crystal; space group; case; functional; remark; result; measured
V2Au6AlC; P2/m; no spin; r²SCAN; -; "ρ 14.39 g/cm³; cohesive energy of the solid 4.37 eV atom⁻¹; total density of states (TDOS) at EF 0.45 per eV per atom"; -
Eu2H2S; P-3m1; -; r²SCAN; -; formation energy from the elements -1.37 eV atom⁻¹; -
lithium zinc orthosilicate (Li2ZnSiO4); #7; -; DD-r2SCANH with spin-orbit coupling; -; calculated band-gap energy 8.01 eV; -
V2BiCs3O8; #164; -; BEEF-vdW; -; ρ 4.76 g/cm³; -
HfO2: monoclinic HfO2 with 1 Mg and 1 O added, in charge state +2, structure 8a713b; -; -; r²SCAN; -; energy relative to the initial configuration -0.42 eV; -
Si-doped GaSb (10^18.1 cm⁻³) grown at 520 °C with an anion share of 0.5; -; -; HSE (33% exact exchange) defect energies in mass action; -; "log₁₀ of the free-hole density nh in cm⁻³ 18.10; log10 of the compensating charge density in e/cm³ 14.79; log10 dopant solubility [cm^-3] 18.70; solute supersaturation Δμ -0.185 eV"; -
450 °C-annealed AlSb with a GaSb content of 28% and zinc doping of 10^19.35 cm⁻³ (growth conditions: 700 °C, anion share 0.4, 10^−1 bar hydrogen); -; -; r2SCAN; -; "log₁₀ of the free-hole density nh in cm⁻³ 19.35; log10 of the compensating charge density in e/cm³ 12.63; solute supersaturation Δμ -0.467 eV"; -
Y2CaCF4; #166; -; r²SCAN; -; "particle elongation (Gibbs–Wulff construction) 1; degree of flatness of the equilibrium particle shape 2; largest {hkl} Wulff area fraction 54 %; weighted surface energy of the Wulff shape 0.60 J/m^2; formation energy of a 5-nanometer particle -3.191 eV atom⁻¹; particle sphericity from the Wulff construction 0.78"; -
Mg3Li2F8; #12; -; r²SCAN; -; "weighted surface energy of the Wulff shape 0.56 J/m^2; largest {hkl} Wulff area fraction 46 %; degree of flatness of the equilibrium particle shape 2; particle elongation (Gibbs–Wulff construction) 1.03; particle sphericity from the Wulff construction 0.82; formation energy of a 5-nanometer particle -3.556 eV atom⁻¹"; -
cubic niobium stannide; -; -; r²SCAN; -; volume 18.6 Å³ per atom; volume = 18.33 Å³/atom (diffraction)
In2MgO2Cl4; #12; gap: HSE06, wavelength: 589, thickness: 500; r2SCAN with independent particles and HSE06's gap, where absorption reaches 1 per μm; by direct transitions alone, 0.16 eV above the indirect gap; photon energy at which the absorption coefficient reaches 1 μm⁻¹ 4.83 eV; -
CuCaSi; #194; (10-12) slab; r²SCAN; -; work function 3.92 eV; -